Simulation summary

[PET-OMat-S+D3(BJ) (machine-learned potential)] trigonal Te: wavenumber of the lowest-lying optical phonon at the Brillouin zone centre (negative if imaginary) = 80.91 cm^-1
[PET-OMat-S (machine-learned potential)] CdHgSSe in No. 156, [11-20] axis strained uniaxially by -0.75%: wavenumber of the lowest-lying optical phonon at the Brillouin zone centre (negative if imaginary) = 31.90 cm^-1
[PBEsol] ZnSe in No. 186, lattice fixed to that of ZnS: wavenumber of the lowest-lying optical phonon at the Brillouin zone centre (negative if imaginary) = 16.19 cm^-1
[PBEsol] spinel MgGa2O4 in No. 227, under 6 GPa pressure: wavenumber of the lowest-lying optical phonon at the Brillouin zone centre (negative if imaginary) = 132.2 cm^-1, average high-frequency dielectric constant = 3.623, mean long-wavelength refractive index = 1.903, ne − no = 0.000 [lab value: MgGa2O4 (spinel, Fd-3m) at ambient pressure: refractive index 2 (single crystal, at 300 nm, ellipsometry)]
[SevenNet-l3i5 (machine-learned potential)] LaYAl2O6 in No. 123, +1.6% [001] uniaxial strain, lateral dimensions fixed: wavenumber of the lowest-lying optical phonon at the Brillouin zone centre (negative if imaginary) = -171.6 cm^-1
[PBEsol] PdCu3 in No. 221, lattice fixed to that of PdAu3: wavenumber of the lowest-lying optical phonon at the Brillouin zone centre (negative if imaginary) = 63.02 cm^-1
[PET-MAD-S 1.6+D3(BJ) (machine-learned potential)] Li5NCl2 in No. 166, under 12 GPa pressure: wavenumber of the lowest-lying optical phonon at the Brillouin zone centre (negative if imaginary) = 155.4 cm^-1
[r2SCAN] KSrCO3F in No. 187, [0001] axis strained uniaxially by -0.75%: wavenumber of the lowest-lying optical phonon at the Brillouin zone centre (negative if imaginary) = 57.65 cm^-1, average high-frequency dielectric constant = 2.255, mean long-wavelength refractive index = 1.502, ne − no = -0.108 [lab value: unstrained KSrCO3F (P-6m2): size of the birefringence 0.1117 (at 532 nm, refractive indices measured at five wavelengths)]